Q: What does r²SCAN give for KAg2VS4 in I-42m, no. 121?
A: The theoretical direct gap Eg^dir is 0.10 eV.

Task: estimate the r2SCAN+U result for Ca2HfO4 in Pbam, no. 55.
Answer: magnetization M 0.00 μB per atom

Task: estimate the r2SCAN+D4 result for (SCl2)(POCl3) in P-1, no. 2.
Answer: theoretical Eg 2.12 eV

Q: What does r2SCAN+rVV10 give for Cs2KYBr6 in P2_1/c, no. 14?
A: The E_f is -2.13 eV atom⁻¹.

Task: estimate the r²SCAN result for Fe3Ir in Fm-3m, no. 225.
Answer: maximum atomic magnetic moment μ_max 3.08 μB, saturation magnetisation μ_0M_s 2.19 T, magnitude of the spin polarisation of the Fermi-level density of states 19 % and magnetic energy difference ΔE = E_other − EFM (lowest-energy other order) 133 meV per magnetic atom

Q: What does r²SCAN give for KNiAsO4 in R-3?
A: The maximum atomic magnetic moment μ_max is 1.66 μB, the saturation magnetisation μ_0M_s is 0.00 T and the magnetic energy difference ΔE = E_other − EFM (lowest-energy other order) is -5 meV per magnetic atom.
Measurements on it find an ordered moment of 1.8 μB (for Ni, neutron powder diffraction).

Task: estimate the r²SCAN result for NiFeF6 in R-3, no. 148.
Answer: magnetization M 0.00 μB per atom

Task: estimate the r2SCAN+U result for RaFeO3 in C2/m, no. 12.
Answer: magnetization M 0.00 μB per atom

Task: estimate the r²SCAN result for NaFe2As2 in Pm, no. 6.
Answer: magnetization M 0.00 μB per atom

Task: estimate the HSE result for neptunium tetrafluoride in I422, no. 97.
Answer: cell volume per atom 13.9 Å³ per atom

Q: What does r2SCAN0 give for monoclinic cesium lithium sulfate?
A: The E_f is -2.10 eV atom⁻¹.

Task: estimate the r2SCAN+rVV10 result for Li3CoBr2Cl3 in C2/m.
Answer: E_f -1.60 eV atom⁻¹

Q: What does GGA-PBE give for Li2PdO3 in C2/m?
A: The theoretical direct gap Eg^dir is 1.56 eV.
Experimentally, it has a band gap of 2.29 eV (UV-vis diffuse reflectance).

Q: What does r2SCAN with independent particles and HSE06's gap, at 589 nm give for Li2(IO3)2(O2) in P1, no. 1 (gap: HSE06, wavelength: 589, thickness: 500)?
A: The real refractive index (589 nm) is 1.78 and the optical anisotropy Δn (589 nm) is 0.178.

Q: What does r2SCANh give for La4O4Se3 in Amm2?
A: The E_f is -3.17 eV atom⁻¹.

Task: estimate the HSE result for RaCuScSe3 in Cmcm, no. 63.
Answer: cell volume per atom 25.0 Å³ per atom

Q: What does r2SCAN+U+rVV10 fit to orders, Monte Carlo give for manganese(II) bromide in Pn-3m, no. 224?
A: The antiferromagnetic ordering temperature T_N by total-energy mapping is 86 K.
In experiments on MnBr2 (P-3m1), the Néel temperature is 2.16 K (heat capacity maximum).

Task: estimate the r2SCAN+U result for orthorhombic perovskite CaCoO3 in Pnma.
Answer: cell volume per atom 10.8 Å³ per atom

Q: What does r2SCAN+D4 give for As4O4F12 in C222, no. 21?
A: The cell volume per atom is 13.9 Å³ per atom.

Q: What does r2SCAN+rVV10 give for wurtzite-stannite copper zinc silicon selenide?
A: The density is 5.34 g/cm^3, the energy above the lowest-energy combination of other phases is 2 meV per atom and the E_coh is 3.67 eV atom⁻¹.
When it is measured, the density is 5.25 g/cm³ (orthorhombic wurtz-stannite, calculated from X-ray cell).

Task: estimate the r2SCAN+U result for CoOsF6 in P-1, no. 2.
Answer: E_f -2.05 eV atom⁻¹

Q: What does r²SCAN give for EuZnGaO4 in R3m, no. 160?
A: The theoretical direct gap Eg^dir is 0.47 eV.

Task: estimate the r²SCAN result for ZrCCl8 in P-1, no. 2.
Answer: density 2.13 g/cm^3, energy above the lowest-energy combination of other phases 32 meV per atom and E_coh 3.51 eV atom⁻¹

Q: What does GGA-PBE give for ThBe2C2 in Fddd, no. 70?
A: The incompressibility is 162 GPa.